crystal, space group, system, method, remark, result, observed
PtTe2, P-3m1, +1% uniaxial strain along [0001], LDA, -, average DOS within approximately ±0.2 eV of the Fermi level 0.428 states/eV per atom; Fermi-surface average of v_F 5.553 10⁵ m/s, -
MoS6TaZr, -, "freestanding sheet, on the lattice of MoZrTaSe6", PBEsol, doubtful, degree of spin polarisation around E_F 8.77 %, -
antiperovskite CdCNi3, Pm-3m, -, PBE, -, D_calc 8.634 g/cc; mean nearest-neighbor separation 2.093 Å; a-axis length 3.866 Å; average nearest-neighbor distance at the 12-coordinate Cd site 2.734 Å, a = 3.844 Å (cubic anti-perovskite)
tetragonal AlB2GaN4, P-42m, -, LDA, -, atomic volume 8.0 Å³/atom, -
WC-type MoP, -, +1.2% biaxial strain in the (0001) plane, optB88-vdW, without LO-TO splitting, top zone-centre optical mode 387 1/cm, "unstrained MoP (P-6m2): highest zone-centre phonon 409 cm⁻¹ (single crystal, Raman at room temperature)"
In2AlP2As, I-4m2, -, PBEsol, -, atomic volume 24.4 Å³/atom, -
monoclinic HfSi2Ti, P21/m, -0.8% biaxial strain in the (001) plane, PBEsol, -, a-axis length 5.057 Å; length of lattice vector b 3.655 Å; c lattice constant 6.721 Å; D_calc 7.553 g/cc; mean nearest-neighbor separation 2.503 Å; smallest first-neighbour distance of titanium 2.571 Å, -
zinc-blende GaN, F-43m, -, GW (G0W0@LDA), -, computed energy gap 3.07 eV, "band gap 3.23 eV (zincblende, direct, modulated photoreflectance)"
sellaite (F2Mg), -, -, r²SCAN, -, electron effective mass m* 0.53 mₑ, -
tetragonal HfO4V, I-4m2, on the lattice of TiVO4, PBE, -, average DOS within approximately ±0.2 eV of the Fermi level 0.437 states/eV per atom; degree of spin polarisation around E_F 90.03 %; largest atomic spin magnetic moment 1.035 μ_B, -
MnCo7, P4/mmm, +2% biaxial strain in the (001) plane, PBEsol, -, atomic volume 10.9 Å³/atom, -
rock-salt NaBr, Fm-3m, -, PBEsol, -, a-axis length 5.916 Å; D_calc 3.301 g/cc; mean nearest-neighbor separation 2.958 Å; shortest interatomic distance involving Na 2.958 Å, "a = 5.95 Å (rock salt, X-ray diffraction), density 3.203 g/cm³ (rock salt, 298 K, X-ray density)"